Calculated properties

BLYP predicts that Cs2K3LiF6 in #5 has a calculated band gap Eg of 5.45 eV.
TPSS predicts that SrCaRu2Si2 in #99 has a calculated band gap Eg of 0.00 eV.
DFT (r2SCAN) predicts that Ta4NiCo in I422 has a calculated band gap Eg of 0.00 eV.
hybrid DFT (HSE06) predicts that Al3PSb2 in #156 has a calculated band gap Eg of 0.99 eV.
Experimentally, Ga2Se3 (β, Cc) has a band gap of 1.98 eV (300 K, electrical). DFT (r2SCAN) gives orthorhombic Ga2Se3 in Imm2 a calculated band gap Eg of 1.04 eV.
mBEEF predicts that VW3N4 in #38 (in the unit cell of TaW3N4) has a calculated band gap Eg of 0.00 eV.
HSEsol+SOC gives SrSc2O4 in #63 a calculated band gap Eg of 4.38 eV.
HSE06+D3(BJ) predicts that AgAuS in #11 (+1% biaxial strain parallel to (100)) has a calculated band gap Eg of 0.54 eV.
r²SCAN-L predicts that Sc6Ir3Cu2Ag in #71 has a calculated band gap Eg of 0.00 eV.
Experimentally, Sb2S2Se (alloy, Pnma) has a band gap of 1.42 eV (film, optical transmission). r²SCAN+rVV10 gives Sb2S2Se in #166 a calculated band gap Eg of 0.63 eV.
DFT (LDA) gives Sr3OTe2 in #164 a calculated band gap Eg of 1.27 eV.
LDA+SOC predicts that InGa5Sb6 in #146 has a calculated band gap Eg of 0.00 eV.
r²SCAN+D3(BJ)-ATM gives Ba2ScAuO4 in #123 a calculated band gap Eg of 2.21 eV.
DFT (PBEsol) gives CsPtO6I in #149 a calculated band gap Eg of 1.94 eV.
HSE03 gives Cs2ZnCl2F3 in #65 a calculated band gap Eg of 0.00 eV.
revPBE0 predicts that Tl3Ga3SeS2Te3 in #1 (external pressure of 1 GPa) has a calculated band gap Eg of 1.41 eV.
hybrid DFT (HSE06) gives TaC2 in #191 (in the unit cell of TaB2) a calculated band gap Eg of 0.00 eV.
As measured, Ga0.25Al0.75N (alloy, P63mc) has a band gap of 5.2 eV (film, doped, 295 K, photoluminescence). DD-r²SCANH gives ordered Ga0.25Al0.75N in #156 (uniaxially strained by +1.2% along [0001]) a calculated band gap Eg of 5.34 eV.
v2-sregTM gives NaIn3P2Te2 in #115 a calculated band gap Eg of 0.63 eV.
In the lab, unstrained AgAlS2 (I-42d) shows a band gap of 3.13 eV (single crystal, room-temperature gap). DFT (PBEsol) gives AgAlS2 in #156 (+1% biaxial strain parallel to (10-10), zero out-of-plane strain) a calculated band gap Eg of 1.68 eV.
HSEsol+SOC gives SrSF in #12 a calculated band gap Eg of 3.90 eV.
DFT (r2SCAN) gives NbPt2SSe5 in #156 a calculated band gap Eg of 0.00 eV.
DFT (PBEsol) gives SnGe2SeTeS in Cm a calculated band gap Eg of 0.00 eV.
When unstrained Bi2Te2Se (kawazulite, rhombohedral tetradymite-type, R-3m) is measured, the band gap is 0.3 eV (single crystal, 295 K, infrared reflectance with Kramers-Kronig analysis). HSE06+D3(BJ) gives kawazulite (Bi2Te2Se) (uniaxially strained by +1.5% along [1-100]) a calculated band gap Eg of 0.32 eV.